DFT results

Task: estimate the GFN1-xTB (tight binding) result for Ge2Si (space group I41/amd) (-1% equibiaxial strain in (110)).
Answer: strain energy 1.669 meV atom⁻¹ and avg. in-plane stress (+ = tension) -1.142 GPa

Q: What does DFT-PBEsol give for In2Mg6Pd (space group P-62m)?
A: The computed E_gap is 0.0 eV.

Q: What does DFT (LDA) give for MoTaW2Zr2 (space group Amm2) (remark: doubtful: it includes the strain energy of another functional's geometry)?
A: The formation energy per atom is 0.1 eV atom⁻¹.

Task: estimate the PET-OMAD-S (machine-learned potential) result for ordered InSb0.75P0.25 (space group P-43m).
Answer: bulk modulus K 47 GPa

Task: estimate the DFT-HSE06 result for CuIrNbPt (space group Pmmm).
Answer: formation energy per atom -0.4 eV atom⁻¹

Q: What does DFT-r2SCAN give for AlNiTa4 (space group I422)?
A: The cell volume per atom is 16 Å3/atom.

Task: estimate the DFT-r2SCAN result for rock-salt ZnO (space group Fm-3m) (-0.75% uniaxial strain along [001]).
Answer: computed smallest direct gap 2.914 eV
Experiment gives unstrained ZnO (P63mc) a band gap of 3.25 eV.

Q: What does DFT-PBEsol give for K2PbGeBr6 (space group R3) (remark: without LO-TO splitting)?
A: The highest phonon wavenumber at q = 0 (without LO–TO splitting) is 153 cm⁻¹.

Task: estimate the DFT-r2SCAN result for BaMnGe (space group P4/nmm) (remark: doubtful: it relaxed to a cell whose proportions differ from the given one's by over 8%).
Answer: density of states N(E) averaged over approximately EF ± 0.2 eV 0.549 states/eV per atom, spin polarization near the Fermi level 6.26 % and maximum site-projected spin moment 4.166 Bohr magnetons
Experimentally, it has an ordered moment of 3.7 μB (for Mn, by neutron diffraction).

Q: What does DFT-HSE06 give for CaCo2Si2 (space group I4/mmm) (+2.4% biaxial strain in the (001) plane)?
A: The density of states N(E) averaged over approximately EF ± 0.2 eV is 0.227 states/eV per atom, the strain energy is 14.62 meV atom⁻¹ and the avg. in-plane stress (+ = tension) is 6.445 GPa.

Task: estimate the DFT-PBEsol result for AlIn2NSb2 (space group P3m1).
Answer: cell volume per atom 26 Å3/atom

Q: What does GW (G₀W₀@r²SCAN) give for zinc telluride (ZnTe) (space group P63mc)?
A: The computed smallest direct gap is 2.418 eV.
Measurements on ZnTe (cubic, F-43m) find a band gap of 2.26 eV (300 K).